First-principles data

GaAl2N3 in Immm, #71 (4 GPa) was studied in DSH, where its calculated smallest direct gap equals 5.013 eV. In the lab, GaAl2N3 (alloy, P63mc) shows a band gap of 4.87 eV (film, optical transmittance and reflectance).
RbHgBiBr5Cl in P1, #1 was studied in LAK, where its mean electron effective mass equals 0.79 m_e.
Within DFT (r2SCAN), BaLa in P-3m1, #164 (fixed BaSr cell) (remark: doubtful) is found to have a resistivity from phonons at 300 K (in the basal plane) of 310.8 μΩ cm, a resistivity from phonons at 300 K (along c) of 166.2 μΩ cm, an electron-phonon coupling constant λ of 1.208 and an electrons' mean free path at 300 K of 1.852 nm.
Within PET-MAD-S 1.6+D3(BJ) (machine-learned potential), Li2GeSe3 in Imm2, #44 is found to have a volume of 23.0 Å³/atom.
Within DD-r2SCANH+SOC, KBaBO3 in C2/m, #12 is found to have a calculated smallest direct gap of 7.018 eV.
K2LuTlI6 in R3, #146 was studied in DFT-PBEsol, where its static dielectric constant equals 8.9.
Within HSE06+D3, O1-NiO2 is found to have a calculated smallest direct gap of 2.841 eV.
Ba2ScFeO6 in Fm-3m, #225 was studied in SevenNet-0 (machine-learned potential) (remark: not the ground state), where its volume equals 13.3 Å³/atom.
Within DFT-PBEsol, TaNiCo in P63/mmc is found to have a density of states within about 0.2 eV of the Fermi level of 0.762 states/eV per atom, a shear modulus (Hill average) of 50.98 GPa, a Young's modulus (Hill average) of 143.0 GPa, an elastic constant C11 of 339.8 GPa, an elastic constant C12 of 264.0 GPa and an elastic constant C13 of 140.5 GPa.
Within hybrid DFT (HSE06), Cs2ZrCl4Br2 in C2/m, #12 (remark: without LO-TO splitting) is found to have a highest zone-center phonon frequency of 302 cm-1.
Within DFT (r2SCAN), RuIr3Ga4 in Im-3m, #229 is found to have a volume of 13.7 Å³/atom.
Sr4AsBiO in I4mm, #107 was studied in PBEsol+D3, where its formation energy equals -1.77 eV/atom.
Within DFT (r2SCAN), CdZn3Se3Te in Cm, #8 (+3% [001] uniaxial strain) (remark: without LO-TO splitting) is found to have a highest zone-center phonon frequency of 199 cm-1.
Zn2BiSbO6 in R-3, #148 was studied in HISS, where its volume equals 12.9 Å³/atom.
BaCu2Bi2 in P4/nmm, #129 was studied in hybrid DFT (HSE06), where its shear modulus (Hill average) equals 21.52 GPa, its Young's modulus (Hill average) equals 56.71 GPa, its elastic constant C11 equals 74.28 GPa, its elastic constant C12 equals 46.20 GPa, its elastic constant C13 equals 38.72 GPa and its elastic constant C33 equals 72.03 GPa.
Within SevenNet-0 (machine-learned potential), Pb3SeO4I2 in Amm2, #38 is found to have a volume of 23.2 Å³/atom.